DFT-r2SCAN run on gadolinium thallium germanide GdTl8Ge [#63] finished: ΔHf = -0.15 eV per atom
r2SCAN+U+rVV10 run on yttrium cobalt iodide Y6CoI11 [#2] finished: volume per atom = 37.2 A^3/atom
r2SCAN+rVV10 run on CrLa3SbN3 [#176] finished: ΔHf = -1.42 eV per atom
HSEsol run on ordered Mg0.5Cd0.5S [#26] finished: volume per atom = 23.4 A^3/atom
DFT-r2SCAN run on PdGa [Pm-3m] finished: volume per atom = 14.6 A^3/atom; vs experiment: PdGa (P213): volume 14.68 Å³/atom (295 K, diffraction)
r2SCAN with spin-orbit coupling in second variation run on layered LiFeO2 [R-3m] finished: magnetocrystalline anisotropy constant K (r2SCAN) = -1.57 MJ/m³, magnetocrystalline anisotropy energy per magnetic atom (r2SCAN) = -0.357 meV, orbital magnetic moment of the most magnetic atom (r2SCAN) = 0.012 μB
DFT-r2SCAN run on intermetallic Hf3Zr2RuSn3 [#193] finished: calculated Eg = 0.00 eV
DFT-r2SCAN run on In2RbSbO6 [#1] finished: total magnetic moment per atom = 0.00 μB per atom
DFT-HSE06 run on rubidium gold chloride Rb3Au2Cl [#63] finished: calculated Eg = 1.65 eV
DFT-PBEsol run on In2Ni7Si8O26 [#1], compare: mixture finished: volume calculated with the PBEsol functional = 10.11 A^3/atom, energy of formation ΔEf (GGA-PBEsol) = -1.914 eV per atom, largest atomic magnetic moment calculated with the PBEsol functional = 1.56 μB
r2SCAN+rVV10 run on Ta3Ti2C4S [#164] finished: volume per atom = 12.2 A^3/atom
r2SCAN+rVV10 run on silver nickel fluoride Ag2NiF4 [#139] finished: volume per atom = 13.1 A^3/atom
r2SCAN+U+rVV10 run on manganese niobium fluoride MnNbF6 [#225] finished: ΔHf = -3.11 eV per atom
DD-RSH-CAM with spin-orbit coupling run on Sr2PI [#166] finished: calculated Eg = 2.76 eV
DFT-r2SCAN run on copper chloride CuCl2 [#9] finished: density = 3.45 g cm⁻³, E_hull (compound itself excluded from the hull) = 36 meV per atom, atomization energy per atom = 2.88 eV per atom; vs experiment: CuCl2 (C2/m): cohesive energy 2.85 eV per atom (heats of formation); CuCl2 (monoclinic, C2/m): density 3.4 g/cm³ (298 K)
DFT-r2SCAN run on Sc4PtSi [P21/m] finished: volume per atom = 20.4 A^3/atom
r2SCAN+D4 run on SbAsClF7 [#2] finished: density = 3.55 g cm⁻³, E_hull (compound itself excluded from the hull) = 25 meV per atom
DFT-PBE run on intermetallic TiNi4Zn3 [#229] finished: total magnetic moment per atom = 0.00 μB per atom
r2SCAN+U run on FeLi2BO4 [#7] finished: density = 3.29 g cm⁻³, E_hull (compound itself excluded from the hull) = 40 meV per atom
DFT-r2SCAN run on intermetallic LiTaPd2 [#12] finished: density = 10.85 g cm⁻³, E_hull (compound itself excluded from the hull) = 108 meV per atom, atomization energy per atom = 4.72 eV per atom, electronic density of states at the Fermi level N(EF) = 0.53 per eV per atom
DFT-r2SCAN run on alpha-V2Pb3O8 finished: calculated Eg = 3.17 eV
DFT-r2SCAN run on potassium manganese antimonide KMnSb [#129] finished: ΔHf = -0.56 eV per atom
DFT-r2SCAN run on intermetallic GdMg7Rh2 [#10] finished: density = 4.34 g cm⁻³, E_hull (compound itself excluded from the hull) = 82 meV per atom, atomization energy per atom = 2.95 eV per atom, electronic density of states at the Fermi level N(EF) = 0.41 per eV per atom
DFT-r2SCAN run on Mn2Ba2As2O [#12] finished: maximum local magnetic moment = 3.62 μB, magnetisation μ0M = 0.00 T, lowest energy among non-FM spin configurations, referenced to FM = -292 meV per magnetic atom